DFT results

Q: What does r2SCAN+D3(BJ) give for tetragonal Bi2 O1 S2 (#129)?
A: The lattice parameter along the a axis is 3.945 Å, the unit-cell edge length c is 13.91 Å, the density ρ is 7.640 g/cm³ and the mean nearest-neighbor separation is 2.497 Å.
Measurements on it find a = 3.961, c = 13.802 Å (tetragonal layered, CeOBiS2 type, 300 K, synchrotron powder XRD).

Task: estimate the r²SCAN result for tetragonal Ga1 Hf2 O6 Rb1 (#123) ((110)-plane biaxial strain: +1.5%).
Answer: atomic volume 14.7 Å³ per atom

Task: estimate the HSE06 result for Zn5CdSnO8 (Immm).
Answer: energy at which optical absorption first reaches 10 per micrometre 4.393 eV, reflectance at 589 nm 10.80 %, real part of the complex refractive index at 589 nm 1.979, extinction coefficient at 589 nm 0.000, real part of the complex refractive index at 193 nm 2.236 and extinction coefficient at 193 nm 0.499

Task: estimate the PBEsol result for tetragonal ordered Hf0.2Zr0.8Zn (#123).
Answer: electronic DOS in a window of about ±0.2 eV centered on the Fermi energy 0.274 states/eV per atom, shear modulus (VRH average) 51.30 GPa, modulus of elasticity (Hill average) 134.8 GPa, single-crystal elastic constant C11 155.8 GPa, single-crystal elastic constant C12 101.8 GPa and single-crystal elastic constant C13 103.1 GPa

Q: What does r²SCAN give for monoclinic Mo8 Nb1 W2 (#12)?
A: The lattice parameter along the a axis is 13.07 Å, the lattice constant b is 4.480 Å, the unit-cell edge length c is 6.904 Å, the density ρ is 11.65 g/cm³, the mean nearest-neighbor separation is 2.724 Å and the conventional-cell β is 120.0 deg.

Task: estimate the r²SCAN result for monoclinic Mo1 O4 Zn2 (#15).
Answer: hole effective mass (harmonic mean over directions) 0.370 m_0

Task: estimate the HSE06+SOC result for trigonal Co2 Ga2 Se5 (#164) (P = 3 GPa).
Answer: magnetic moment per atom 0.22 μ_B/atom

Task: estimate the r²SCAN result for tetragonal Mn1 Zn1 (#123).
Answer: bulk modulus B 95 GPa

Task: estimate the HSE06 result for trigonal Ca3 S1 Te2 (#164).
Answer: lattice parameter along the a axis 4.338 Å, unit-cell edge length c 10.71 Å, density ρ 3.875 g/cm³ and mean nearest-neighbor separation 3.046 Å

Task: estimate the LDA result for Re2SSeTe2 (P3m1).
Answer: electronic DOS in a window of about ±0.4 eV centered on the Fermi energy 0.851 states/eV per atom

Q: What does PBEsol give for tetragonal Mo3 Ru4 Ti1 (#139)?
A: The atomic volume is 14.4 Å³ per atom.

Q: What does r²SCAN give for GeSi5C5Sn (Pmm2)?
A: The E_form is 0.12 eV atom⁻¹.